Calculated properties

Calculations on MgAs2 [P2_1/c] with hybrid DFT (HSE06) yield a calculated smallest direct band-gap energy E_g,dir of 1.08 eV and a bandgap calculated with spin–orbit coupling (SOC) of 1.08 eV.
Calculations on CaTiWO6 [P-31c] with hybrid DFT (HSE06) yield a calculated smallest direct band-gap energy E_g,dir of 4.94 eV, a bandgap calculated with spin–orbit coupling (SOC) of 4.81 eV and a calculated smallest direct gap including spin–orbit coupling (SOC) of 4.84 eV.
With hybrid DFT (HSE06), we obtain for K2PaI2Br4 [C2/m] a calculated smallest direct band-gap energy E_g,dir of 3.26 eV.
Calculations on RbKZn2As2 [P-3m1] with hybrid DFT (HSE06) yield a calculated smallest direct band-gap energy E_g,dir of 1.16 eV and a bandgap calculated with spin–orbit coupling (SOC) of 1.08 eV.
Calculations on C12H28O4P2PtS4 [P-1] with hybrid DFT (HSE06) yield a calculated smallest direct band-gap energy E_g,dir of 3.85 eV, a bandgap calculated with spin–orbit coupling (SOC) of 3.68 eV and a calculated smallest direct gap including spin–orbit coupling (SOC) of 3.78 eV.
Calculations on C4H12N4O6 [C2/c] with r2SCAN+rVV10 yield a calculated smallest direct band-gap energy E_g,dir of 3.98 eV.
Calculations on nickelaustinite (CaNi(AsO4)(OH)) with hybrid DFT (HSE06) yield a calculated smallest direct band-gap energy E_g,dir of 4.26 eV.
With hybrid DFT (HSE06), we obtain for Li2YScS4 [P2/m] a calculated smallest direct band-gap energy E_g,dir of 2.72 eV and a bandgap calculated with spin–orbit coupling (SOC) of 2.66 eV.
With hybrid DFT (HSE06), we obtain for C11H7ClFN3O [P-1] a calculated smallest direct band-gap energy E_g,dir of 4.23 eV and a bandgap calculated with spin–orbit coupling (SOC) of 4.15 eV.
Calculations on WOF3 [P212121] with hybrid DFT (HSE06) yield a calculated smallest direct band-gap energy E_g,dir of 1.17 eV.
Calculations on CsK2Ag3P2 [R-3m] with hybrid DFT (HSE06) yield a calculated smallest direct band-gap energy E_g,dir of 1.61 eV and a bandgap calculated with spin–orbit coupling (SOC) of 1.58 eV.
Calculations on CsCoTiSe3 [P21/m] with hybrid DFT (HSE06) yield a calculated smallest direct band-gap energy E_g,dir of 0.98 eV.
Calculations on Cs3Pd2Br7 [I4/mmm] with hybrid DFT (HSE06) yield a calculated smallest direct band-gap energy E_g,dir of 1.62 eV.
Calculations on NaAgFeBr5 [C2/c] with hybrid DFT (HSE06) yield a calculated smallest direct band-gap energy E_g,dir of 1.61 eV.
Calculations on KCaMoF6 [P-31c] with hybrid DFT (HSE06) yield a calculated smallest direct band-gap energy E_g,dir of 4.57 eV.
Calculations on Li3MoO4 [Pmmn] with r2SCAN+U yield a calculated smallest direct band-gap energy E_g,dir of 1.16 eV.
Calculations on cubic double perovskite Sr2MnWO6 with hybrid DFT (HSE06) yield a calculated smallest direct band-gap energy E_g,dir of 2.76 eV and a bandgap calculated with spin–orbit coupling (SOC) of 2.73 eV.
Experiment gives DyFeO3 (Pnma) a band gap of 2.1 eV (nanostructure). Calculations on DyFeO3 [Pnma] with hybrid DFT (HSE06) (remark: 4f levels left out) yield a calculated smallest direct band-gap energy E_g,dir of 3.65 eV.
Calculations on LaPrO2Br2 [P4mm] with hybrid DFT (HSE06) (remark: 4f levels left out) yield a calculated smallest direct band-gap energy E_g,dir of 5.32 eV.
Calculations on SrY2CrN4 [Cmcm] with hybrid DFT (HSE06) yield a calculated smallest direct band-gap energy E_g,dir of 1.05 eV.
With hybrid DFT (HSE06), we obtain for Na2Al2ZrS6 [C2/m] a calculated smallest direct band-gap energy E_g,dir of 2.77 eV and a bandgap calculated with spin–orbit coupling (SOC) of 2.42 eV.
Calculations on NaLiPtO3 [P2_1/m] with hybrid DFT (HSE06) yield a calculated smallest direct band-gap energy E_g,dir of 3.55 eV, a bandgap calculated with spin–orbit coupling (SOC) of 3.26 eV and a calculated smallest direct gap including spin–orbit coupling (SOC) of 3.50 eV.
With hybrid DFT (HSE06), we obtain for C15H9ClO2 [P-1] a calculated smallest direct band-gap energy E_g,dir of 3.25 eV and a bandgap calculated with spin–orbit coupling (SOC) of 3.20 eV.
Calculations on LaGdO2Br2 [P4mm] with hybrid DFT (HSE06) yield a calculated smallest direct band-gap energy E_g,dir of 5.37 eV.
With hybrid DFT (HSE06), we obtain for Cs2Th(AsO4)2 [I4_1/amd] a calculated smallest direct band-gap energy E_g,dir of 5.55 eV, a bandgap calculated with spin–orbit coupling (SOC) of 5.36 eV and a calculated smallest direct gap including spin–orbit coupling (SOC) of 5.41 eV.
Calculations on Ba3AlP3 [P2_1/c] with hybrid DFT (HSE06) yield a calculated smallest direct band-gap energy E_g,dir of 2.02 eV and a bandgap calculated with spin–orbit coupling (SOC) of 1.94 eV.
With hybrid DFT (HSE06), we obtain for FrPdH [Cmcm] a calculated smallest direct band-gap energy E_g,dir of 1.96 eV, a bandgap calculated with spin–orbit coupling (SOC) of 1.79 eV and a calculated smallest direct gap including spin–orbit coupling (SOC) of 1.87 eV.
Calculations on CdZn4Te4S [Imm2] with GW (G₀W₀@r2SCAN) yield a calculated smallest direct band-gap energy E_g,dir of 2.24 eV, a renormalisation factor Z at the valence-band maximum of 0.78, a Z(CBM) of 0.80, a bandgap calculated with spin–orbit coupling (SOC) of 2.05 eV and a calculated smallest direct gap including spin–orbit coupling (SOC) of 2.05 eV.
Calculations on CuZrTiS4 [Imma] with hybrid DFT (HSE06) yield a calculated smallest direct band-gap energy E_g,dir of 0.49 eV.
With DFT (r2SCAN), we obtain for Rb2Mo(IO3)6 [R-3] a calculated smallest direct band-gap energy E_g,dir of 0.63 eV and a bandgap calculated with spin–orbit coupling (SOC) of 0.62 eV.
Calculations on TaMnIrGa [F-43m] with hybrid DFT (HSE06) yield a calculated smallest direct band-gap energy E_g,dir of 1.90 eV, a bandgap calculated with spin–orbit coupling (SOC) of 0.90 eV and a calculated smallest direct gap including spin–orbit coupling (SOC) of 1.75 eV.
With hybrid DFT (HSE06), we obtain for Rb2AlTe3O12 [R-3m] a calculated smallest direct band-gap energy E_g,dir of 0.53 eV.